DFT results

According to r2SCAN meta-GGA, BaO6SrZr2 in Pmm2, No. 25 (+0.75% biaxial strain in the (001) plane) has an atomic volume of 14.7 Å^3/atom.
According to DFT (PBEsol), Ba2LaO6Ru in P-1, No. 2 has an atomic volume of 15.3 Å^3/atom. In the lab, it shows a volume of 15.59 Å³/atom (diffraction).
At the DFT (PBEsol) level, Cr2K3NaO8 in P-3m1, No. 164 (at 1.5 GPa) shows an atomic volume of 14.9 Å^3/atom. In the lab, Cr2K3NaO8 (P-3m1) at ambient pressure shows a volume of 15.96 Å³/atom (diffraction).
At the PET-OMAD-S (machine-learned potential) level, Mo3N6Nb2Ti in P3m1, No. 156 shows an atomic volume of 10.0 Å^3/atom.
At the DFT (PBEsol) level, Al4Pt in Ccce, No. 68 shows an atomic volume of 17.4 Å^3/atom.
According to DFT (PBEsol), Bi4CaMg4Sr in P2/m, No. 10 has an atomic volume of 30.4 Å^3/atom.
According to PET-OMAD-S (machine-learned potential), SiO2 in Pna21 (+1.2% uniaxial strain along [001]) has an atomic volume of 15.3 Å^3/atom. Experiment gives unstrained SiO2 (P3221) a volume of 12.58 Å³/atom (298 K, diffraction).
According to PET-MAD-S 1.6 (machine-learned potential), AsGa4P3 in Amm2, No. 38 has an atomic volume of 20.8 Å^3/atom.
According to EAM (force field), Cu2NiPt in C2/m, No. 12 has an atomic volume of 11.7 Å^3/atom.
According to PET-OMat-S (machine-learned potential), LaAu in Cmcm (-1% biaxial strain in the (001) plane) has an atomic volume of 27.7 Å^3/atom.
At the DFT (PBEsol) level, Cs2Cu2Se4Ti in P42/mcm, No. 132 (-3% biaxial strain in the (001) plane) shows an atomic volume of 25.5 Å^3/atom. When unstrained Cs2Cu2Se4Ti (P42/mcm) is measured, the volume is 27.08 Å³/atom (153 K, diffraction).
According to WC, Cs2I6LiSb in Fm-3m, No. 225 (at 1.5 GPa) has an atomic volume of 37.6 Å^3/atom.
According to DFT (PBE), Sm2CoNi2Ga9 in Cmcm has an atomic volume of 16.4 Å^3/atom.
At the GFN1-xTB (tight binding) level, Ga2InP3 in R3, No. 146 shows an atomic volume of 23.4 Å^3/atom.
According to vdW-DF-C09, Hf2YZr in P-6m2, No. 187 has an atomic volume of 23.5 Å^3/atom.
According to MS2, ClHOZr in Pmm2, No. 25 has an atomic volume of 13.9 Å^3/atom.
According to PET-OMat-S (machine-learned potential), AsNi2SbZn2 in P4mm, No. 99 has an atomic volume of 15.3 Å^3/atom.
According to SevenNet-0 (machine-learned potential), Li8O6V in R-3, No. 148 (+1% biaxial strain in the (0001) plane) has an atomic volume of 8.6 Å^3/atom.
At the DFT-LDA level, CuPt-ordered GaAlAs2 in R3m (at 0.5 GPa) shows an atomic volume of 22.1 Å^3/atom.
At the DFT-LDA level, MoS2Se2W in P-6m2, No. 187 shows an atomic volume of 18.3 Å^3/atom.
At the DFT (PBE) level, Li3In2 in R-3m shows an atomic volume of 19.2 Å^3/atom. As measured, it has a volume of 19.18 Å³/atom (diffraction).
At the r²SCAN+SOC level, rock salt SeSn in Fm-3m, No. 225 shows an atomic volume of 27.0 Å^3/atom. As measured, it has a volume of 27.27 Å³/atom (diffraction).
According to PET-MAD-S 1.6 (machine-learned potential), HfN2W in P-6m2, No. 187 (P-6m2 order with 62% unlike pairs) has an atomic volume of 10.9 Å^3/atom.
At the PET-OMat-S (machine-learned potential) level, WP2 in C2/m shows an atomic volume of 14.9 Å^3/atom. Experimentally, it has a volume of 14.60 Å³/atom (diffraction).